Calculated properties

ScHfO₂Br₂ (space group Pmm2)
functional: HSE06+D3
calculated bandgap: 1.18 eV

In2HfI6 (space group P21/c)
functional: r²SCAN+rVV10
ρ: 5.55 g/cc
formation energy with respect to competing phases: -22 meV/atom
E_coh: 3.12 eV/atom

BaGa₂H₂ (space group P3̄m1)
functional: r²SCAN+rVV10
volume: 17.2 Å³ per atom
experiment: volume 17.40 Å³/atom (diffraction)

(001) surface of As-containing Si at −4% strain and a relative H chemical potential of −0.215 eV
functional: r2SCAN
specific surface energy: 0.504 J m⁻²
threshold chemical potential for clearing: -1.02 eV
average surface stress: 1.07 N/m
distance to the nearest phase transition: 0.11 eV
segregation energy ΔE_seg: -0.898 eV

BaPaOs₂ (space group Fm3̄m)
functional: r2SCAN
E_form: 0.63 eV/atom

C14 YMg₂
functional: r2SCAN
E_form: -0.11 eV/atom
experiment: formation enthalpy -42.61 kJ/mol (calorimetry)

RbKPt₄ (space group F4̄3m)
functional: r²SCAN+rVV10
magnetization M: 0.00 μ_B/atom

ZrCl₂ (space group R3̄m)
functional: HSE06+D3
E_form: -1.94 eV/atom
experiment: ZrCl2 (phase not stated): formation enthalpy -502 kJ/mol, or -1.734 eV/atom (298.15 K)

NiRh2Sb3Te3 (space group Pmn21), (110) surface
functional: RPBE
RPBE-calculated carbon adsorption energy ΔE_C*: 4.30 eV
E_ads of CH₃ (RPBE): 0.76 eV
ΔE_C* − ΔE_CH₃* from RPBE: 3.54 eV

Lu₅Ni₂Sb (space group I4/mcm)
functional: r2SCAN
volume: 22.4 Å³ per atom

CsSrCu₄Si₂ (space group P6₃/mmc), (0001) face, another cut
functional: r²SCAN+rVV10
specific surface energy: 0.74 J m⁻²

EuNiSi2 (space group Cmcm)
functional: r2SCAN
E_form: -0.70 eV/atom

GaAlTeSe (space group Fmmm)
functional: r²SCAN+D4
ρ: 4.71 g/cc

gallium-doped silicon with a dopant concentration of 10^20.3 cm⁻³, grown at 900 °C under a hydrogen partial pressure of 10^−2 bar and subsequently annealed at 675 °C
functional: HSE (25% exact exchange in Si, 33% in Ge) defect energies in mass action
remark: in holes, at the solubility limit
log10 of the doping limit in cm⁻³: 19.50

Ba₂PtGe₃ (space group P6/mmm), (303̄1) face
functional: r2SCAN
specific surface energy: 0.76 J m⁻²

scheelite-type YAsO₄
functional: PET-OMat, on slabs that it relaxed and DFT didn't
average surface energy of the equilibrium crystal shape from slabs relaxed only with a machine-learning potential: 0.90 J m⁻²
area fraction of the dominant facet family in the Wulff shape (slabs relaxed by MLIP only): 34 %
flatness of the Wulff construction from ML-relaxed slabs without DFT relaxation: 1.4
Wulff shape elongation (slabs relaxed with an MLIP only): 1
Wulff particle sphericity Ψ (slabs relaxed by MLFF only): 0.92